Calculated properties

| formula | space group | case | method | remark | mean atomic volume [A^3/atom] | expt. |
|---|---|---|---|---|---|---|
| cubic MgTi₂O₄ | - | +2% biaxial strain parallel to (001) | DFT-PBEsol | doubtful | 10.8 | - |
| NbP | I41md | - | DFT-PBE | - | 16.0 | - |
| SnBi2Sb2Te7 | P3m1 | - | rev-vdW-DF2 | - | 33.4 | - |
| Fe₂Mo | P6₃/mmc | uniaxial strain ∥ [112̄0]: -1% | DFT-PBE | doubtful | 12.2 | - |
| defect chalcopyrite CdGa2Se4 | I-4 | - | DFT-r2SCAN | - | 26.1 | volume 25.28 Å³/atom (diffraction) |
| Hg₃S₂Se | I4̄m2 | - | PET-MAD-S 1.6 (machine-learned potential) | - | 27.3 | - |
| AlB₅P₆ | Amm2 | pressure: 1 GPa | PBE+D3(BJ) | - | 15.8 | - |
| HfNbCN | P4/mmm | - | MS2 | - | 11.4 | - |